Benchmark for marcasite-type CrSb2

Band gap
- calculated, PBE0: 0.00 eV
- calculated, PBEsol+DMFT at 600 K with a fixed double counting, paramagnetic, on the r2SCAN structure: 0.00 eV
- calculated, DFT (PBE): 0.00 eV
- calculated, DFT (LDA): 0.00 eV
- calculated, HISS, on the r2SCAN structure: 0.00 eV
- calculated, vdW-DF3-opt2: 0.00 eV
- calculated, DFT (PBEsol): 0.06 eV
- calculated, RPBE: 0.00 eV
- calculated, HLE17, on the r2SCAN structure: 0.00 eV
- calculated, PBE+U: 0.00 eV
- calculated, r2SCAN0: 0.00 eV
- calculated, DFT (r2SCAN): 0.00 eV
- calculated, optB88-vdW: 0.00 eV
- calculated, BEEF-vdW: 0.00 eV
- experiment: 0.1 eV (single crystal, activated resistivity)
- experiment: 0.14 eV (200 to 260 K, thermal gap, resistivity versus temperature)
- experiment: 0.16 eV (300 to 550 K, thermal gap, resistivity versus temperature)
- experiment: 0.07 eV (marcasite)